Mg3ZnSn2O8 (magnesium zinc tin oxide) (R-3m), Al_Sn, site fraction 1/4 | DFT-LDA | net magnetic moment of the simulation cell (spin only): 0.998 μB | maximum local spin moment: 0.087 μB
Nb5C2N3 (Cm) | AM05 | density of electronic states g(E) within roughly 0.4 eV on either side of the Fermi level: 0.452 states/eV per atom
CoRu2Ni2Si10 (Imm2) | DFT (PBE) | density: 5.235 g cm⁻³ | average nearest-neighbor distance ⟨d_NN⟩: 2.352 Å | a: 3.827 Å | lattice constant b: 5.620 Å | lattice parameter c: 19.45 Å | average distance from Co to its 8 nearest neighbors: 2.329 Å
PbSe (Cmcm), sheet, 1 layer | rev-vdW-DF2 | calculated direct band gap: 1.260 eV [expt.: bulk PbSe (rocksalt, Fm-3m): smallest direct gap = 0.29 eV (300 K)]
Ni-Al compound NiAl5 (P2/m), (001) surface plane, 19.7 Å thick film | PET-OMat-S (machine-learned potential) (remark: doubtful: the cells may differ in a second way, such as a distortion that only some of them made, so their differences needn't come from the stated change) | surface formation energy: 0.69 J/m²
RbC8 (rubidium carbide) (P6/mmm), (10-10) surface plane, 8.5 Å thick film | DFT-LDA | density of electronic states g(E) within roughly 0.2 eV on either side of the Fermi level: 0.535 states/eV per atom
GaAl2PAs2(11-20) surface (P3m1), 5.9 Å thick film | SCAN (remark: doubtful: it includes the strain energy of another functional's geometry) | surface formation energy: 0.93 J/m²
NaLiAl2O4 (sodium lithium aluminum oxide) (C2/m), (010) surface plane, 5.7 Å thick film | HSE06@PBE | calculated direct band gap: 5.208 eV
Ag2GaAlSe4 (silver gallium aluminum selenide) (I-4), Ge_Ga, site fraction 1/4 | DFT-LDA (remark: doubtful: it includes the strain energy of another functional's geometry) | substitution energy E_sub: 1.58 eV
VSnS4 (P2/m), sheet, 1 layer | DFT-LDA | work function Φ: 6.12 eV
SnGeSb2Te5(010) surface (Cm), 9.3 Å thick film | DFT-LDA (remark: doubtful: it includes the strain energy of another functional's geometry) | surface formation energy: 0.36 J/m²
fcc Al | r2SCAN meta-GGA | cell volume per atom: 15.9 Å^3/atom [expt.: volume = 16.60 Å³/atom (diffraction)]
Ba2SrCaTi4O12 (I4/mmm) | r2SCAN meta-GGA | calculated E_gap: 2.20 eV
W, (001) film, about 14 Å thick, with Ti for the outermost W | DFT (PBE) | density of electronic states g(E) within roughly 0.2 eV on either side of the Fermi level: 0.802 states/eV per atom
Ba4BiSb (barium bismuth antimonide) (I4mm) | PET-MAD-S 1.6 (machine-learned potential) | ΔH_f: -1.08 eV per atom
beta-cristobalite SiO2 (I-42d) | PBE0@PBE | calculated E_gap: 8.49 eV [expt.: SiO2 (phase not stated): band gap = 9.0 eV (300 K)]
B2 CoAl (Pm-3m), (110) surface, 12.0 Å film | r2SCAN meta-GGA (remark: doubtful: it includes the strain energy of another functional's geometry) | surface formation energy: 2.45 J/m²
BiSb (bismuth antimonide) (R3m), (11-20) surface plane, 11.2 Å thick film | DFT (PBE) | VBM depth below vacuum: 4.41 eV
Sr3BPO3 (P63/mmc) | r2SCAN meta-GGA | calculated max. energy gap near E_F: 2.569 eV | calculated electronic gap between occupied and empty levels: 2.569 eV
TiO2-II(001) surface (Pbcn), 9.8 Å thick film | DFT-LDA | electron affinity χ: 4.75 eV [expt.: TiO2 (phase not stated): electron affinity = 4.1 eV (from conduction band minimum versus vacuum)]
Sc2GaAlO6 (scandium gallium aluminum oxide) (R3), Zr_Sc (site 2 of 2), site fraction 1/8 | DFT (PBE) | substitution energy E_sub: 2.48 eV
WReS4 (C2/m) | rev-vdW-DF2 | cell volume per atom: 17.7 Å^3/atom
BaSi (barium silicide) (Cmcm), (100) surface plane, 9.9 Å thick film | r2SCAN+D3(BJ) | density of electronic states g(E) within roughly 0.2 eV on either side of the Fermi level: 0.691 states/eV per atom
Al4As3Sb (Cm), neutral V_Al (site 4 of 4), biaxial ε_∥ = +1.2%, (10-10) plane in the ordered lattice's basis, cell size 32 atoms, μ_i at pure-element values | r2SCAN+rVV10 (remark: doubtful: it includes the strain energy of another functional's geometry) | defect formation energy: 3.73 eV